{"formula": "Fe7Ni2", "sg": "P-3m1", "xc": "r2SCAN", "largest site-resolved magnetic moment [Bohr magnetons]": 3.02, "magnetization [T]": 2.39, "absolute value of the spin polarization at E_F [%]": 52, "energy gain of the FM state over the most stable alternative spin configuration [meV per magnetic atom]": 118}
{"formula": "triclinic (CH9N6)(C2H3O2N6)", "sg": "P-1", "xc": "HSE06+D3", "net spin moment [μB/atom]": 0.00}
{"formula": "orthorhombic Hf1 O4 Sn1", "sg": "Cmmm", "xc": "r2SCAN, at 300 K with vibrations", "V(300 K) from r2SCAN with phonon contributions [Å^3/atom]": 12.44}
{"formula": "tetragonal Sc5 Se4", "sg": "I4/m", "xc": "r2SCAN", "remark": "the magnetic order is undecided", "largest site-resolved magnetic moment [Bohr magnetons]": 0.25, "magnetization [T]": 0.00, "absolute value of the spin polarization at E_F [%]": 0.00, "energy gain of the FM state over the most stable alternative spin configuration [meV per magnetic atom]": -2}
{"formula": "half-Heusler ZrPtSn", "xc": "Boltzmann equation in r2SCAN+rVV10", "relative coherence contribution to the lattice thermal conductivity at 300 K (BTE, r2SCAN) [%]": 0.39, "ratio of largest to smallest principal lattice thermal conductivity at 300 K from the phonon Boltzmann equation at the r²SCAN level": 1.00, "300 K lattice thermal conductivity (LTC) in the lowest-κ direction from r2SCAN Boltzmann transport calculations [W/(m·K)]": 17.49, "mean fractional phonon linewidth at T = 300 K from r²SCAN Boltzmann transport calculations [%]": 0.35, "r²SCAN+rVV10 κ_l,avg at T = 300 K [W/(m·K)]": 17.5}
{"formula": "hexagonal Mg3 Pd1", "sg": "P6_3/mmc", "xc": "r2SCAN", "G [GPa]": 21, "Young modulus [GPa]": 56}
{"formula": "tetradymite-type Bi2Te2Se", "sg": "R-3m", "xc": "r2SCAN+rVV10", "phononic thermal conductivity κ_ph parallel to the crystallographic a axis at 300 K from the BTE at the r2SCAN level [W/(m·K)]": 2.44, "b-axis κ_l at T = 300 K obtained by solving the BTE with the r²SCAN functional [W/(m·K)]": 2.44, "phonon thermal conductivity along the c axis at 300 K from r2SCAN Boltzmann transport calculations [W/(m·K)]": 0.71, "phonon MFP at 50% of cumulative κ_L at 300 K from the Boltzmann transport equation with r2SCAN [nm]": 36.9, "r2SCAN-BTE orientationally averaged lattice thermal conductivity at 300 K in the isotopically pure limit [W/(m·K)]": 1.87, "fractional four-phonon contribution to the inverse lifetime of heat-carrying phonons at 300 K from Boltzmann transport theory at the r2SCAN level [%]": 8.0, "observed": "thermal conductivity 1.35 W/(m K) (in the basal plane, 300 K, less the electrons' part, lattice part), thermal conductivity 0.013 W/(cm K) (300 K, lattice part, n-type)"}
{"formula": "tetragonal Cr1 O5 V1", "sg": "P4/n", "xc": "r2SCAN+U+rVV10", "ρ [g/cm3]": 3.72, "energy relative to competing phases [meV per atom]": 83}
{"formula": "RhSbS", "sg": "P213", "xc": "HSE06+D3", "volume [Å^3/atom]": 17.5}
{"formula": "trigonal Ca1 N2 Zn2", "sg": "P-3m1", "xc": "HSE06", "formation energy per atom [eV per atom]": -0.40}
{"formula": "monoclinic Ag1 In1 Mg2 S4", "sg": "Cm", "xc": "r2SCAN", "net spin moment [μB/atom]": 0.00}
{"formula": "tetragonal Ca2 Cd1 Hg1 S4", "sg": "I-42m", "xc": "r2SCAN+rVV10 with independent particles and HSE06's gap, at 589 nm", "Δn at 589 nm (for hν < direct E_g)": 0.064, "real part of the refractive index at 589 nm (provided the direct gap exceeds the photon energy)": 2.33}
{"formula": "triclinic Al1 Cu2 In1 S3 Se1", "sg": "P1", "xc": "Boltzmann equation in r2SCAN", "relative coherence contribution to the lattice thermal conductivity at 300 K (BTE, r2SCAN) [%]": 1.83, "ratio of largest to smallest principal lattice thermal conductivity at 300 K from the phonon Boltzmann equation at the r²SCAN level": 1.12, "300 K lattice thermal conductivity (LTC) in the lowest-κ direction from r2SCAN Boltzmann transport calculations [W/(m·K)]": 5.28, "mean fractional phonon linewidth at T = 300 K from r²SCAN Boltzmann transport calculations [%]": 3.44, "lattice thermal conductivity (κ_xx + κ_yy + κ_zz)/3 at 300 K (r2SCAN, BTE) [W/(m·K)]": 5.58}
{"formula": "rhombohedral Bi1 Na1 Se2", "sg": "R-3m", "xc": "Meep, on r2SCAN+rVV10 with the gap of HSE06", "wire grid polarizer contrast ratio at 193 nm [dB]": 6.2, "transmission of the wire grid at 193 nm [%]": 22}
{"formula": "zinc-blende CdTe", "sg": "F-43m", "xc": "r2SCAN", "volume [Å^3/atom]": 35.2, "observed": "volume 34.01 Å³/atom (diffraction)"}
{"formula": "tetragonal N3 Ti1 Y2", "sg": "I4/mmm", "xc": "r2SCAN", "formation energy per atom [eV per atom]": -1.77}